Calculated properties

- TlAgTe$_2$ (space group No. 119): r2SCAN mean atomic volume 29.9 A^3/atom [lab value: volume = 29.23 Å³/atom (diffraction)]
- Ru2VGe (space group Fm-3m): r2SCAN+D3 mean atomic volume 13.2 A^3/atom
- D022 TaAl$_3$ (space group No. 139): HSE06 mean atomic volume 15.6 A^3/atom [lab value: volume = 15.75 Å³/atom (293 K, diffraction)]
- NbN (space group Fm-3m): optB88-vdW mean atomic volume 10.8 A^3/atom [lab value: volume = 10.57 Å³/atom (diffraction)]
- zinc blende GaAs: r2SCAN mean atomic volume 22.8 A^3/atom [lab value: volume = 22.59 Å³/atom (diffraction)]
- CoTa$_2$O$_6$ (space group No. 136): revPBE+D3 (remark: D3 may have made this false) mean atomic volume 11.6 A^3/atom [lab value: volume = 11.43 Å³/atom (diffraction)]
- rock-salt BaSe (space group Fm-3m): AM05 mean atomic volume 35.7 A^3/atom [lab value: volume = 35.94 Å³/atom (diffraction)]
- α-InCl (space group No. 198): r2SCAN mean atomic volume 29.5 A^3/atom [lab value: volume = 29.56 Å³/atom (diffraction)]
- MoI$_2$ (space group No. 64): OFR2 mean atomic volume 35.8 A^3/atom [lab value: volume = 34.64 Å³/atom (diffraction)]
- NaGe3P3 (space group Pmc21): HSE06+D3 mean atomic volume 21.1 A^3/atom [lab value: volume = 22.51 Å³/atom (93 K, diffraction)]
- calcite-type MgCO$_3$: PBEsol, at 300 K with vibrations, on the crystal relaxed again in that mean atomic volume 9.5 A^3/atom [lab value: volume = 9.30 Å³/atom (diffraction)]
- MoPt2-type VPt$_2$: BEEF-vdW mean atomic volume 14.9 A^3/atom [lab value: volume = 14.39 Å³/atom (diffraction)]
- cubic PbF$_2$: PBE mean atomic volume 18.0 A^3/atom [lab value: volume = 18.02 Å³/atom (diffraction)]
- cubic SiB$_6$: PBE0 mean atomic volume 9.9 A^3/atom [lab value: volume = 10.06 Å³/atom (diffraction)]
- Ca2AlTaO6 (space group P21/c): r2SCAN+D4 mean atomic volume 11.0 A^3/atom
- Th3P4-type La$_3$Se$_4$: PBEsol mean atomic volume 25.6 A^3/atom [lab value: volume = 26.45 Å³/atom (diffraction)]